Compound, Space group, System, Method, Remark, Result, experimental value
orthorhombic perovskite ZnGeO3(100), -, 10.1 Å film, LDA, -, E_vac − E_CBM 5.3 eV, -
Ta2NbIn2S6, C2, "S_i[0] defect, 33-atom cell, from the pure elements", r²SCAN, -, E_f 0.4 eV, -
HfZrGe2O8, P-1, -, r²SCAN, -, average distance between Hf and its 6 nearest neighbours 2.070 angstrom, -
PdP2S6, C2, "two-dimensional crystal, 1 layer", LDA, -, hole conductivity effective mass (directional harmonic mean) 0.635 mₑ, -
Y5ScAl4, P4/mmm, "(110) surface, 5.0 Å film", r²SCAN, -, theoretical band gap 0.0 eV, -
Ga4Al4P7As, Cm, "Si_P defect (site 6 of 7), 1 in 21", r²SCAN, -, unit-cell edge length a 14.47 angstrom; b 3.862 angstrom; c lattice constant 13.45 angstrom; mean distance between the dopant and its 4 nearest neighbours 2.404 angstrom; volume change per atom 0.484 %, -
HgSb2, P-3m1, "Bi_Sb defect, 5.56% Bi", TM, -, density of electronic states g(E) within roughly 0.4 eV on either side of the Fermi level 0.350 states/eV per atom, -
CaNiGa6, P4/mmm, "In substituting for Ga (9-fold site), 1 in 24", BEEF-vdW, -, density of electronic states g(E) within roughly 0.4 eV on either side of the Fermi level 0.282 states/eV per atom, -
PdAu4Al, Amm2, -, r²SCAN+rVV10, -, density of electronic states g(E) within roughly 0.4 eV on either side of the Fermi level 0.316 states/eV per atom, -
Ca2MgZn4Al3, P-4m2, -, r²SCAN, -, unit-cell edge length a 4.233 angstrom; c lattice constant 11.18 angstrom, -
MoTe2, -, "Al_Mo defect in a sheet, 11.1% Al", LDA, "doubtful: the moment doesn't fit the electron count, so bands are partly filled on this k-mesh", theoretical largest Eg near the Fermi energy 0.219 eV; theoretical gap between the highest occupied and lowest unoccupied levels 0.000 eV, -
Ba2PdGa2, C2/m, -, TM, doubtful: it includes the strain energy of another functional's geometry, ΔHf -0.5 eV atom⁻¹, -
YNi2Zn4, I4/mmm, "(100) surface, 9.5 Å film", HISS, -, theoretical band gap 0.0 eV, -
Sc2Ir6B(111), Fm-3m, 9.2 Å film, r²SCAN, -, work function φ 5.1 eV, -
WCo2Al, P4/mmm, "Cr_W defect, 1 in 8", HSE, -, density of electronic states g(E) within roughly 0.4 eV on either side of the Fermi level 0.243 states/eV per atom, -
TaNbO5, C2, -, HSE, -, theoretical largest Eg near the Fermi energy 4.336 eV; theoretical gap between the highest occupied and lowest unoccupied levels 4.336 eV, -
cotunnite HfO2, -, -, r²SCAN, -, cell volume per atom 10 Å³/atom, HfO2 (P21/c): volume 11.53 Å³/atom (diffraction)
Mg3Y3RhPd2, P31m, "neutral Pd vacancy, 27-atom cell, from the pure elements", r²SCAN+rVV10, -, E_f 2.4 eV, -
LaBiO2Se, P21/m, -, GGA-PBEsol, -, lowest zone-center optical phonon frequency (negative if imaginary) 65.54 cm⁻¹, -
Bi3Te4, R-3m, "two-dimensional crystal, 1 layer", r²SCAN+D3(BJ), -, mean nearest-neighbour (NN) spacing 3.096 angstrom; separation of the outermost nuclei along the surface normal 10.79 angstrom; unit-cell edge length a 4.540 angstrom, -
Ca2PtAu, P4/mmm, "Pd_Au defect, 1 in 8", GGA-PBEsol, -, density of electronic states g(E) within roughly 0.4 eV on either side of the Fermi level 0.407 states/eV per atom, -
V5MnSi2, P-4m2, "v_V[0] defect (site 2 of 2), 32-atom cell", GGA-PBEsol, "doubtful: the average over energy may be far from the value at the Fermi level itself, and can even change the other way", density of electronic states g(E) within roughly 0.4 eV on either side of the Fermi level 0.826 states/eV per atom, -
ZrIrGa2, Cmcm, -, HSE, -, density of electronic states g(E) within roughly 0.4 eV on either side of the Fermi level 0.353 states/eV per atom, -
Al3N2P, Cm, "neutral P vacancy (site 2 of 2), 36-atom cell, from the pure elements", GGA-PBEsol, -, E_f 1.5 eV, -
VPt2S3Se3, Cm, -, rev-vdW-DF2, -, density of electronic states g(E) within roughly 0.2 eV on either side of the Fermi level 0.259 states/eV per atom; spin polarization around the Fermi energy 81.72 %; maximum atom-resolved spin moment 1.087 μB, -
La2GeS5(100), Pbam, 11.6 Å film, MS1, -, work function φ 5.6 eV, -
B5N4As, Imm2, "Al_B defect (next to 3 N), 1 in 25", SOGGA, doubtful: it includes the strain energy of another functional's geometry, substitution energy 1.5 eV, -
TiAu2, I4/mmm, -, PBEsol+DMFT, -, max. long-lived d moment (PM state) 0.410 μB; largest instantaneous d-shell moment m_inst 1.686 μB, -
AuIn2SnBi(11-20), P3m1, 9.0 Å film, r²SCAN, doubtful, density of electronic states g(E) within roughly 0.2 eV on either side of the Fermi level 0.372 states/eV per atom, -
IrPt11Pd8Si10, C2, -, HSEsol, -, density of electronic states g(E) within roughly 0.4 eV on either side of the Fermi level 0.293 states/eV per atom, -
Mg11YCu, C2/m, "Li substituting for Mg (next to 1 Cu, 9 Mg and 2 Y), 2.27% Li", HSE, doubtful, density of electronic states g(E) within roughly 0.4 eV on either side of the Fermi level 0.426 states/eV per atom, -
CuGaTe2(11-20), P3m1, 4.2 Å film, HSE, -, theoretical band gap 2.5 eV, bulk CuGaTe2 (I-42d): band gap 1.2 eV